Nb2K4S11 (space group Pca2_1) by DFT-r2SCAN → lattice parameter a 13.284 Å, lattice constant b 7.484 Å, unit cell dimension c 18.089 Å [observed: a = 13.107, b = 7.471, c = 17.966 Å (293 K, diffraction, on the paper's own axes)]
iridium(IV) sulfide (IrS2) (space group Pnma) by DFT-HSE06 → lattice parameter a 19.741 Å, lattice constant b 3.571 Å, unit cell dimension c 5.622 Å [observed: a = 19.791, b = 3.567, c = 5.624 Å (diffraction, on the paper's own axes)]
double perovskite barium magnesium tungstate (space group Fm-3m) by DFT-r2SCAN → lattice parameter a 8.136 Å [observed: a = 8.112 Å (single crystal, 300 K, single-crystal X-ray diffraction)]
hcp gadolinium metal by HSE06+D3 → lattice parameter a 3.570 Å, unit cell dimension c 5.767 Å [observed: a = 3.634, c = 5.781 Å (α, hP2, 298 K)]